SevenNet-l3i5 (machine-learned potential) gives ordered PtNiGa₁.₅Al₁.₅ (space group Pm, no. 6) a volume of 15 Å³/atom. DFT (r2SCAN) predicts that MoP (space group P63/mmc) (+3% uniaxial strain along [1-100], other dimensions held) (remark: doubtful) has a density of states at the Fermi level of 0.464 states/eV per atom. optB88-vdW predicts that a nanosheet of SnPtSe₄ (in-plane εxx = εyy = +2.25%) has an electron affinity of 4.9 eV. DFT (PBEsol) gives body-centered cubic K an elastic constant C44 of 2.89 GPa, a Drude plasma energy (mean over directions) of 4.227 eV, a resistivity times mean free path, ρλ (mean over directions) of 21.81 10⁻¹⁶ Ω m² and a Poisson's ratio (Hill average) of 0.345. Measurements on K (Im-3m) find a C44 of 1.88 GPa (single crystal), a plasma energy of 3.84 eV (300 K, extrapolated from infrared, Drude fit from infrared) and a Poisson's ratio of 0.352. DFT (r2SCAN) predicts that Ag₂Ni₂O₃ (space group P2₁2₁2₁, no. 19) has a largest spin moment on one atom of 1.610 μB. DFT (r2SCAN) gives NiFe (space group R-3m) a net moment of 1.7 μB/atom. Experiment gives NiFe (alloy, Fm-3m) a saturation moment per atom of 1.64 μB (magnetic induction). MACE-MPA-0+D3(BJ) (machine-learned potential) predicts that ZrSiO₄ (space group P4/nbm, no. 125) has a volume of 10 Å³/atom. When ZrSiO4 (I41/amd) is measured, the volume is 10.97 Å³/atom (diffraction). DFT (r2SCAN) predicts that ScNbGa₄ (space group F222, no. 22) (remark: doubtful: it includes the strain energy of another functional's geometry) has an energy of formation of -0.2 eV/atom. DFT (r2SCAN) predicts that K₄V₅O₁₂ (space group P3̄m1, no. 164) has a net moment of 0.2 μB/atom. optB88-vdW gives hexagonal GaN (uniaxial strain ε = -1.2% along [11̄00]) (remark: without LO-TO splitting) a top optical phonon of 658 cm-1. Experiment gives unstrained GaN (P63mc) a highest zone-centre phonon of 692 cm⁻¹ (300 K, inelastic x-ray scattering). RPBE gives perovskite KNiF₃ a volume of 14 Å³/atom. DFT (PBEsol) gives InAl₂NAs₂ (space group Imm2, no. 44) a density of states within about 0.2 eV of the Fermi level of 0.065 states/eV per atom. PBE+D3 gives Ag₂AuCl₃ (space group P3̄m1, no. 164) an energy of formation of -0.3 eV/atom. vdW-DF-cx predicts that IrAl3 (space group R-3m) (-1.6% uniaxial strain along [1-100]) has a volume of 15 Å³/atom. PBE+U predicts that Sr2CrGaO5 (space group Ima2) has a calculated gap between filled and empty bands at the mesh's k-points, which can be wider than the band gap (0 if under 0.1 eV) of 2.10 eV. vdW-DF2 gives HfTe₂ (space group P3̄m1, no. 164) (remark: doubtful: so small a gap may close between the k-points) a calculated band gap of 0.1 eV. DFT (PBE) predicts that V₆PtPd (space group P4/mmm, no. 123) (-0.5% (001) biaxial strain) has a strain normal to the (001) plane of 0.745 %. revPBE gives Cd₂HgTe₃ (space group I4̄m2, no. 119) a lowest optical phonon at the zone centre (negative if imaginary) of 23.73 cm⁻¹. DFT (r2SCAN) gives Pb3Si5 (space group C222) a density of 7.128 g/cm³, a mean distance to the nearest neighbour of 2.631 Å, a lattice constant a of 3.159 Å, a lattice constant b of 6.669 Å, a lattice constant c of 16.85 Å and a mean distance from the Si site to its first shell of neighbours of 2.422 Å. DFT-LDA predicts that Zr₂AgIn (space group P4mm, no. 99) (lattice parameters set to Ti₂AgIn values) has a density of states within about 0.2 eV of the Fermi level of 0.743 states/eV per atom and a mean Fermi velocity of 3.583 10⁵ m/s. GW (G0W0@PBE) predicts that monoclinic ZrO2 (space group P21/c) has a calculated band gap of 5.1 eV. In experiments on it, the band gap is 5.5 eV. MACE-MPA-0 (machine-learned potential) predicts that NaAlGe (space group F-43m) has a longitudinal speed of sound in a polycrystal of 4.605 km/s, a transverse speed of sound in a polycrystal of 2.431 km/s and an elastic Debye temperature of 290.0 K. DFT (PBE) gives BiFeTe3 (space group Pm-3m) an energy of formation of 0.3 eV/atom. DFT (PBEsol) predicts that Pb₂GeS₃ (space group P3̄m1, no. 164) has a lattice constant a of 4.025 Å, a lattice constant c of 9.967 Å, a density of 6.924 g/cm³, a mean distance to the nearest neighbour of 2.825 Å, a shortest distance from Ge to its first shell of neighbours of 2.728 Å and a longest distance from Ge to its first shell of neighbours of 2.728 Å. GW (G0W0@PBE) gives anatase-type SnO₂ (space group I4₁/amd, no. 141) (uniaxial strain ε = +1% along [001]) a calculated smallest direct gap of 3.791 eV. As measured, unstrained SnO2 (P42/mnm) has a band gap of 3.6 eV (bulk). PBE0 gives CdHgZnS₃ (space group P3m1, no. 156) (-1.2% (0001) biaxial strain) a calculated smallest direct gap of 2.021 eV. DFT (PBEsol) predicts that Ti₂SiPb (space group P6̄m2, no. 187) (under biaxial strain of -1.5% in the (0001) plane, other dimensions fixed) has a density of states within about 0.2 eV of the Fermi level of 0.718 states/eV per atom, an energy relative to the unstrained cell of 5.920 meV/atom and a mean in-plane stress, positive in tension of -2.945 GPa. PBE+U predicts that K₂Ni₄O₇ (space group P3̄1m, no. 162) has a volume of 12 Å³/atom. MACE-MPA-0 (machine-learned potential) gives tetragonal perovskite BaTiO₃ a volume of 13 Å³/atom. Experimentally, it has a volume of 12.81 Å³/atom (298 K, diffraction). DFT (PBEsol) predicts that LiMgIn₂ (space group F4̄3m, no. 216) has a lattice constant a of 7.051 Å, a density of 4.943 g/cm³, a mean distance to the nearest neighbour of 3.053 Å, a shortest distance from Mg to its first shell of neighbours of 3.053 Å and a longest distance from Mg to its first shell of neighbours of 3.053 Å. DFT (PBE) predicts that YCd₂ (space group P6/mmm, no. 191) has a volume of 25 Å³/atom. As measured, YCd2 (P-3m1) has a volume of 24.09 Å³/atom (diffraction). DFT-LDA predicts that ordered TlTa₀.₅Nb₀.₅O₃ (space group P4/mmm, no. 123) (uniaxial strain ε = +3% along [110]) (remark: doubtful: it includes the strain energy of another functional's geometry) has an energy relative to the unstrained cell of 13.40 meV/atom.